Calculated properties

We ran HSE06@PBE on In$_3$GaP$_4$ (space group P$\bar{4}$m2, #115) ((001) plane strained biaxially by +0.8%) and found that its calculated band gap is 1.24 eV. When In0.75Ga0.25P (P63mc) is measured, the band gap is 1.6 eV (nanostructure, 10 K, photoluminescence assigned to band-to-band emission).

When GaS (space group R$\bar{3}$m, #166) ((0001) plane strained biaxially by +1.2%) is calculated with DFT (LDA), the calculated band gap is 1.19 eV. Experiment gives GaS (3-layer polytype, R-3m) a band gap of 2.55 eV (film, room-temperature photoluminescence).